Computed values

Calculations on C$_3$H$_5$NTe$_2$ (space group P$\bar{1}$) (at p = 4 GPa) with r2SCAN+D3(BJ) yield an electron band mass of 1.23 m0. Calculations on aluminum nitride (space group Fm$\bar{3}$m) (under uniaxial strain of -1% in the [110] direction) with HSE06 yield a mass density of 4.186 g/cm^3, an average nearest-neighbor distance of 2.004 angstrom, a minimum first-shell distance around N of 2.004 angstrom, a maximum first-shell bond length around nitrogen of 2.024 angstrom and an avg. transverse strain ε$_T$ of 0.157 %. Measurements on unstrained AlN (P63mc) find a density of 3.3 g/cm³ (ceramic, AlN > 97%). Calculations on Cd5SSeTe3 (space group Cm) (+3% biaxial strain in the (001) plane) with HSE06 yield an a-axis length of 24.08 angstrom, a lattice constant b of 4.618 angstrom, a lattice parameter c of 6.050 angstrom, a mass density of 5.410 g/cm^3, an average nearest-neighbor distance of 2.708 angstrom and a minimum first-shell distance around Cd of 2.579 angstrom. With HSE06, we obtain for A15 V$_3$Ge (space group Pm$\bar{3}$n) (+1.12% [001]/[110] shear strain) a DOS within ~0.2 eV of E$_F$ of 0.968 states/eV per atom, a total energy per atom referenced to zero strain of -0.344 meV atom⁻¹ and a shearing stress of 0.163 GPa. With PET-OMAD-S (machine-learned potential), we obtain for La4PdO7 (space group C2/m) (+1% uniaxial strain along [001]) an atomic volume of 15 Å^3/atom. In the lab, unstrained La4PdO7 (C2/m) shows a volume of 15.51 Å³/atom (diffraction). With HSE06, we obtain for HfZrSbAs (space group P6$_3$mc) a theoretical energy gap of 0.0 eV. With r²SCAN, we obtain for SnGe$_5$Se$_5$Te (space group P3m1) a ΔH$_f$ of -0.2 eV per atom. Calculations on LuTaSe$_4$ (space group P2/c) with HSE06 yield a theoretical energy gap of 1.2 eV.